Computed values

Within SevenNet-l3i5 (machine-learned potential), orthorhombic CaCdF₆Hg (Imm2, orthorhombic) is found to have an incompressibility of 92 GPa. BaSrSn (P4/nmm) was studied in PET-OMat-S (machine-learned potential), where its mean atomic volume equals 43.3 Å^3/atom. Within LDA, tetragonal PdRuTi₄ (P4/mmm, tetragonal) ((001)-plane biaxial strain: -3%) (remark: doubtful: the average over energy may be far from the value at the Fermi level itself, and can even change the other way) is found to have a density of electronic states g(E) within roughly 0.2 eV on either side of the Fermi level of 0.788 states/eV per atom. rhombohedral Ca₂InRh₃ (R3̄m, rhombohedral) was studied in r²SCAN, where its lowest optical phonon frequency at Γ (imaginary shown as negative) equals 68.99 1/cm. ScTlGeBr6 (P312) was studied in LDA, where its hole effective mass (harmonic mean over directions) equals 1.743 m_e. Within HSE, cubic Al₂RuTi (F4̄3m, cubic) is found to have an electron effective mass of 0.43 m_e. Ag2CO3 (P21/m) (-0.75% biaxial strain in the (010) plane) was studied in HSE, where its mean atomic volume equals 13.6 Å^3/atom. Experiment gives unstrained Ag2CO3 (P21/m) a volume of 12.57 Å³/atom (diffraction). tetragonal Nb₂ScZn (P4/mmm, tetragonal) was studied in optB86b-vdW, where its density of electronic states g(E) within roughly 0.2 eV on either side of the Fermi level equals 1.108 states/eV per atom. monoclinic Pd₃S₃Se₂Te (Cm, monoclinic) was studied in r2SCAN+D3(BJ), where its density of electronic states g(E) within roughly 0.2 eV on either side of the Fermi level equals 0.375 states/eV per atom. Within HISS, B2 CoHf (Pm3̄m, cubic) (remark: not the ground state) is found to have a mean atomic volume of 16.6 Å^3/atom. Experiment gives CoHf (Pm-3m) a volume of 15.84 Å³/atom (diffraction). rhombohedral NiO₆Sc₂Si (R3̄, rhombohedral) was studied in SCAN, where its maximum site-projected spin moment equals 1.677 μ_B. trigonal Se₄Sn₃Te₂ (P3m1, trigonal) (at a pressure of 2 GPa) was studied in MS-PBEl, where its density of electronic states g(E) within roughly 0.2 eV on either side of the Fermi level equals 0.195 states/eV per atom.